Within PBEsol, LaNi4Zn in P-6m2 is found to have a cell volume per atom of 14.3 Å3/atom.

Al3PAsSb in P3m1 was studied in PBEsol, where its orientationally averaged effective hole mass (harmonic average) equals 0.247 m_e, its Voigt–Reuss–Hill shear modulus equals 36.39 GPa, its E_VRH equals 92.60 GPa, its elastic stiffness constant C11 equals 122.3 GPa and its elastic stiffness constant C12 equals 42.43 GPa.

Within PBEsol, TaNbGe4 in P2 is found to have a ΔHf of -0.40 eV/atom.

A 2D form of MoTe2 (+4.8% uniaxial strain along the shortest lattice vector, other dimensions fixed) was studied in Stillinger-Weber (force field) (remark: without LO-TO splitting), where its highest Γ-point phonon frequency equals 332 cm^-1.

Within r2SCAN, Nb5Si3 in P6_3/mcm (remark: doubtful: it includes the strain energy of another functional's geometry) is found to have a ΔHf of -0.61 eV/atom. In experiments on Nb5Si3 (I4/mcm), the formation enthalpy is -451.87 kJ/mol (298 K).

Sb2Ga3P5 in R3m was studied in PBE (remark: doubtful: it includes the strain energy of another functional's geometry), where its ΔHf equals -0.09 eV/atom.

TiVO4 in Cmmm (-1.2% biaxial strain parallel to (100)) was studied in PBEsol, where its cell volume per atom equals 9.8 Å3/atom.

Within PBE, NbWSSe3 in P3m1 (-2% biaxial strain parallel to (0001)) is found to have a calculated band gap Eg of 0.00 eV.

NiFe in Pm-3m was studied in PBE, where its electronic DOS in a window of about ±0.2 eV centered on the Fermi energy equals 1.603 states/eV per atom, its average Fermi velocity equals 2.640 10⁵ m/s, its electron spin polarization in an energy window around EF equals -79.19 % and its largest local magnetic moment (spin contribution) equals 2.810 μ_B. In the lab, NiFe (alloy, Fm-3m) shows an ordered moment of 2.6 μB (for Fe, neutron diffuse scattering).

Ta2WNbP4 in P3m1 was studied in PBEsol, where its cell volume per atom equals 15.2 Å3/atom.

Within PBE, Pb2TiSnO6 in P4/mmm is found to have a lowest zone-center optical phonon frequency (negative if imaginary) of -241.3 cm^-1 and a ⟨ε∞⟩ of 7.143.

A 2D form of GeS was studied in PBEsol+D3(BJ) (remark: doubtful: it relaxed to a cell whose proportions differ from the given one's by over 8%), where its calculated band gap Eg equals 1.34 eV.

Within r2SCAN, CoAl in R-3m (magnetic ordering: ferromagnetic) is found to have a net spin moment of 0.67 μ_B/atom.

K2SnBrClI4 in I4mm was studied in r2SCAN+D3(BJ), where its orientationally averaged effective hole mass (harmonic average) equals 0.822 m_e.

Within r2SCAN, V2TaNbO8 in Imm2 (NSP calculation) is found to have an electronic DOS in a window of about ±0.4 eV centered on the Fermi energy of 0.514 states/eV per atom.

Pb2ZrSnO6 in P4/mmm (at the lattice parameters of Ba2ZrSnO6) was studied in HSE06@PBE, where its calculated band gap Eg equals 3.54 eV.